DFT results

We ran PBEsol on B-tantala (space group C2/c, monoclinic) (biaxially strained by +0.75% in the (010) plane) and found that its average volume per atom is 12.1 Å^3/atom. When unstrained Ta2O5 (Pmmm) is measured, the volume is 12.73 Å³/atom (diffraction). When CaYAl8 (space group Cmmm, orthorhombic) (under uniaxial strain of -1.2% in the [010] direction) is calculated with PBE, the average volume per atom is 20.5 Å^3/atom. When monoclinic potassium hexachlorostannate is calculated with MACE-MPA-0+D3(BJ) (machine-learned potential), the relative energy vs. the Fm-3m polymorph is -4.60 meV atom⁻¹. We ran PBE on FeB-type YNi (space group Pnma, orthorhombic) (biaxially strained by +0.8% in the (001) plane) and found that its near-Fermi-level density of states (DOS, window half-width ≈ 0.2 eV) is 0.750 states/eV per atom. When PtGe (platinum monogermanide) (space group F-43m, cubic) (in the unit cell of SnGe) is calculated with revPBE, the near-Fermi-level density of states (DOS, window half-width ≈ 0.2 eV) is 0.613 states/eV per atom and the average band velocity magnitude at E_F is 6.313 10⁵ m/s. When Ag3Au3Sn2 (space group R-3m) is calculated with PET-OMat-S (machine-learned potential), the average volume per atom is 19.9 Å^3/atom. When Zr4C3N (space group R-3m, rhombohedral) (biaxially strained by -2.25% in the (0001) plane) is calculated with revTPSS, the near-Fermi-level density of states (DOS, window half-width ≈ 0.2 eV) is 0.183 states/eV per atom. When YTlOSe (space group Pmm2, orthorhombic) (biaxially strained by +1.6% in the (010) plane) is calculated with PBE, the maximum first-shell Tl–neighbour separation r_max is 3.023 Å and the relative change in the (010) interplanar spacing is -1.477 %. When K2NaNb3Se9 (space group P3m1, trigonal) is calculated with PBEsol0, the calculated energy band gap is 1.39 eV. We ran PBEsol on SnGe7 (space group P3m1, trigonal) and found that its min. optical phonon freq. at Γ (imag. as negative) is 39.31 cm-1. When Ca2SbNbO6 (space group P4/mmm) is calculated with MACE-MPA-0 (machine-learned potential), the min. optical phonon freq. at Γ (imag. as negative) is -160.1 cm-1. We ran PET-OMat-S (machine-learned potential) on Nd2PtO4 (space group Fmmm) and found that its Γ-point frequency of the computational cell's topmost phonon branch is 844.3 cm-1. When Pd (palladium) is calculated with LDA (remark: doubtful), the near-Fermi-level density of states (DOS, window half-width ≈ 0.4 eV) is 1.583 states/eV per atom. We ran r2SCAN+D3(BJ)-ATM on Ba2BiTaO6 (space group C2/m) and found that its average volume per atom is 15.7 Å^3/atom. When Ba2Ag2PBi (space group P-6m2) (-0.75% biaxial strain in the (11-20) plane) is calculated with PET-MAD-S 1.6 (machine-learned potential), the strain energy per atom is 0.928 meV atom⁻¹ and the average of the two in-plane principal stresses (tension taken as positive) is -0.631 GPa. We ran PBEsol on GeSiO4 (space group C2, monoclinic) (biaxially strained by +0.8% in the (001) plane) and found that its maximum first-shell Ge–neighbour separation r_max is 1.744 Å and its relative change in the (001) interplanar spacing is -0.099 %. We ran PBEsol on Au2In3Sb (space group R3m, rhombohedral) (-2.25% biaxial strain in (0001), no Poisson relaxation) (remark: doubtful) and found that its strain energy per atom is 13.46 meV atom⁻¹. When a 2D sheet of WPt2Se6 (in the unit cell of WPt2S6) is calculated with PBE, the electron work function is 4.38 eV. We ran EAM (force field) on Fe6PtCo (space group P4/mmm) (-3% biaxial strain in the (110) plane) and found that its strain energy per atom is 12.93 meV atom⁻¹ and its average of the two in-plane principal stresses (tension taken as positive) is -5.682 GPa. We ran WC on a 2D sheet of MoReTe4 and found that its calculated energy band gap is 0.00 eV. We ran PW91 on Hf3Si3N8 (space group Pm, monoclinic) (remark: doubtful) and found that its electron band mass is 0.56 m_0. We ran WC on BaPb2S3 (space group P-3m1, trigonal) and found that its electron band mass is 0.23 m_0. We ran PBE on D019 Fe3Ge (space group P63/mmc) and found that its near-Fermi-level density of states (DOS, window half-width ≈ 0.2 eV) is 0.640 states/eV per atom, its spin polarization ratio near the Fermi energy is -26.96 % and its maximum site-projected spin moment is 2.171 Bohr magnetons. When it is measured, the ordered moment is 2 μB (hexagonal kagome, Mn3Sn type, for Fe). We ran MACE-MPA-0 (machine-learned potential) on δ3-molybdenum mononitride (biaxially strained by +0.5% in the (0001) plane) and found that its strain energy per atom is 0.770 meV atom⁻¹ and its average of the two in-plane principal stresses (tension taken as positive) is 2.420 GPa.